First-principles data

Task: estimate the SCAN result for MnFe2Co in Pmmm (-2.25% uniaxial strain along [100]).
Answer: total magnetic moment per atom 2.23 μ_B/atom

Task: estimate the r2SCAN meta-GGA result for Ba3Ti2SnO9 in Cmmm.
Answer: unit-cell parameter a 5.708 angstrom, lattice parameter b 17.12 angstrom, unit-cell parameter c 4.049 angstrom, ρ 6.465 g/cm3, nearest-neighbor distance averaged over all atoms 2.154 angstrom and smallest first-neighbour distance of barium 2.774 angstrom

Q: What does MACE-MPA-0 (machine-learned potential) give for CaCdAsBr in P-6m2?
A: The lowest optical-branch frequency at the BZ center (negative for an imaginary mode) is 26.42 1/cm.

Task: estimate the GGA-PBE result for WZ InP.
Answer: calculated bandgap 0.52 eV
Experiment gives InP (P63mc) a band gap of 1.42 eV (nanostructure, 300 K, photoluminescence).

Task: estimate the DFT-LDA result for GeSb2O6 in P-31m.
Answer: cell volume per atom 13.0 Å³/atom

Q: What does GGA-PBE give for YGaAl2O6 in R32?
A: The heat of formation is -2.72 eV per atom.

Q: What does HSE06@PBE give for vacancy-ordered double perovskite Cs2SnCl6 (-2% equibiaxial strain in (001))?
A: The calculated bandgap is 3.86 eV.
As measured, unstrained Cs2SnCl6 (cubic vacancy-ordered perovskite, Fm-3m) has an optical gap of 4.4 eV (powder, optical absorption).

Task: estimate the HSE06 hybrid DFT result for HgZn3S3Se in P3m1 (under uniaxial strain of +3% in the [1-100] direction).
Answer: calculated bandgap 1.91 eV

Task: estimate the CHGNet 0.3.0 (machine-learned potential) result for fluorite-type PtSn2.
Answer: cell volume per atom 23.1 Å³/atom
Measurements on it find a volume of 22.19 Å³/atom (diffraction).

Q: What does GGA-PBE give for CoCuGeSi in Pm (under uniaxial strain of -1.6% in the [010] direction)?
A: The cell volume per atom is 13.5 Å³/atom.

Task: estimate the r2SCAN meta-GGA result for MgZnO2 in Pmmn (under uniaxial strain of +3.6% in the [001] direction).
Answer: unit-cell parameter a 2.993 angstrom, lattice parameter b 4.170 angstrom, unit-cell parameter c 12.42 angstrom, ρ 5.215 g/cm3, nearest-neighbor distance averaged over all atoms 2.085 angstrom and smallest first-neighbour distance of oxygen 2.085 angstrom

Task: estimate the SevenNet-l3i5 (machine-learned potential) result for Hg2Zn5S6Te in R3m ((0001)-plane biaxial strain: +2%, cell clamped out of plane).
Answer: energy difference ΔE with respect to the unstrained lattice 7.049 meV per atom and half-trace of the in-plane stress tensor (compression negative) 2.307 GPa